Sn2GeTe3 (No. 6)
functional: r2SCAN+rVV10
volume: 31 Å³ per atom

Ta2ZrB6 (No. 191)
functional: DFT (r2SCAN)
volume: 9 Å³ per atom

Bi4Zn2Sr3 (No. 12)
functional: r2SCAN+rVV10
volume: 31 Å³ per atom

ordered ScGa1.5Al0.5 (No. 194)
functional: DFT (r2SCAN)
volume: 17 Å³ per atom

Tl3PuBr8 (C222)
functional: r2SCAN+rVV10
volume: 36 Å³ per atom

LaCo2GeB (I4mm)
functional: DFT (r2SCAN)
volume: 15 Å³ per atom

Ce3Ru4Al12 (P63/mmc)
functional: DFT (r2SCAN)
volume: 17 Å³ per atom
observed: volume = 17.14 Å³/atom (diffraction)

Sc6Si2PSe3 (C2/m)
functional: DFT (r2SCAN)
volume: 20 Å³ per atom